PET-OMat-S (machine-learned potential) predicts that NbWRh6 (P-3m1) has a bulk modulus K of 257 GPa.

rev-vdW-DF2 predicts that SiSeS (Pbcm) (Pbcm order with 33% unlike pairs) (remark: doubtful: it relaxed to a cell whose proportions differ from the given one's by over 8%) has an average volume per atom of 26 Å³/atom.

DFT-r2SCAN predicts that Cs2NiBi2 (Cmcm) has an average volume per atom of 40 Å³/atom.

DFT-PBEsol predicts that AlYAg$_{2}$ (Fm$\bar{3}$m) has a density of states N(E) averaged over approximately E$_{F}$ ± 0.2 eV of 0.369 states/eV per atom, a ⟨v$_{F}$⟩ of 6.860 10⁵ m/s, a Voigt–Reuss–Hill shear modulus of 20.80 GPa, an aggregate Young's modulus Y (VRH) of 58.17 GPa, a C$_{11}$ of 115.0 GPa and a C$_{12}$ of 85.00 GPa.

DFT-HSE06 gives LiLa$_{2}$FeO$_{6}$ (R$\bar{3}$) (-3% biaxial strain in the (11-20) plane) (remark: not the ground state; doubtful: two programs disagree under PBEsol) a calculated electronic band gap of 2.4 eV.

DFT-HSE06 predicts that zinc orthotitanate (I4/mmm) has an enthalpy of formation of -1.9 eV/atom. As measured, Zn2TiO4 (Fd-3m) has a formation enthalpy of -393.1 kcal/mol, or -2.435 eV/atom (298 K).

DFT-HSE06 predicts that cesium sodium scandium chloride double perovskite (Fm$\bar{3}$m) (+1% biaxial strain in the (001) plane) has a crystal density of 3.007 g/cm3, an average nearest-neighbor distance ⟨d$_{NN}$⟩ of 2.777 Å, a d$_{min}$(Sc–first shell) of 2.490 Å, a longest Sc bond length in the first coordination shell of 2.502 Å and an out-of-plane strain normal to (001) of -0.624 %.

DFT-PBEsol predicts that LaMnSbO$_{6}$ (P312) (at 3 GPa) (remark: doubtful) has a harmonic average of the effective mass of holes over crystal directions of 4.463 m_e.

PET-OMat-S (machine-learned potential) gives VNi$_{5}$As (P4/mmm) a bulk modulus K of 169 GPa.

PET-OMAD-S (machine-learned potential) predicts that Ca$_{2}$PdCuP$_{2}$ (P$\bar{6}$m2) (+1% biaxial strain in the (0001) plane) has an average volume per atom of 19 Å³/atom.

DFT-PBEsol gives Cd$_{6}$TeS$_{5}$ (P31m) a crystal density of 5.085 g/cm3, an average nearest-neighbor distance ⟨d$_{NN}$⟩ of 2.546 Å, a unit-cell edge length a of 7.278 Å, a c-axis lattice parameter of 6.851 Å and an average Cd-site bond length (4 nearest neighbors) of 2.576 Å.

DFT-r2SCAN predicts that MgHgTe$_{2}$ (Aem2) has a harmonic average of the effective mass of holes over crystal directions of 0.259 m_e and an energy relative to the ordered I$\bar{4}$2d structure of -1.269 meV per atom.

DFT-PBEsol predicts that Ba$_{3}$Y$_{4}$O$_{9}$ (R3) has an electron band mass of 0.53 m_e.

DFT-HSE06 gives SrCaIrAuIn$_{4}$ (P1) (+1% biaxial strain in the (001) plane) a calculated electronic band gap of 0.0 eV.

TM predicts that Sn$_{2}$Ge$_{2}$SeTe$_{3}$ (I4/mmm) (remark: doubtful: it includes the strain energy of another functional's geometry) has an enthalpy of formation of -0.2 eV/atom.

DFT-HSE06 gives Lu$_{2}$TeS (R3m) (remark: without LO-TO splitting) a highest optical phonon frequency at Γ of 302 1/cm.

DFT (LDA) predicts that Cd$_{7}$ZnSeTe$_{7}$ (R3m) (remark: doubtful: the gap is so narrow that the bands may be inverted) has an electron band mass of 0.04 m_e.

DFT (LDA) gives CoCu3 (P4/nmm) a Poisson's ratio (Voigt–Reuss–Hill average) of 0.332, a longitudinal sound velocity v$_{l}$ (polycrystalline) of 5.585 km/s, a polycrystalline shear wave velocity of 2.802 km/s and a θ$_{D}$ from elastic constants of 425.1 K.

revTPSS predicts that ZrNiGa (P63/mmc) has a density of states N(E) averaged over approximately E$_{F}$ ± 0.2 eV of 0.975 states/eV per atom.

PBEsol0 predicts that Cu3AgGa2Al2Te8 (C2) (+1.6% biaxial strain in the (001) plane, other dimensions held) has a calculated direct gap E$_{g}$,dir of 1.465 eV.

DFT-PBEsol gives UPdSb$_{2}$ (P4/nmm) (+1% biaxial strain in the (001) plane) an out-of-plane strain normal to (001) of -1.073 %.

DFT-r2SCAN gives Sr2FeMoO6 (P4/mmm) (remark: doubtful) an average volume per atom of 12 Å³/atom. Experiment gives Sr2FeMoO6 (I4/mmm) a volume of 12.28 Å³/atom (diffraction).

M06 predicts that orthorhombic antiperovskite Ba$_{3}$GeO has a calculated direct gap E$_{g}$,dir of 1.210 eV. In experiments on Ba3GeO (Pnma), the optical gap is 0.58 eV (at an unstated temperature, by diffuse reflectance, on a polycrystal).

DD-r2SCANH predicts that SnGaSiN$_{3}$ (Cc) has a strong-absorption edge at α = 10 × 10⁴ cm⁻¹ of 3.351 eV, a R at 589 nm of 20.78 %, a n(589 nm) of 2.675, a 589 nm extinction coefficient of 0.000, a n(193 nm) of 2.439 and a 193 nm extinction coefficient of 1.375.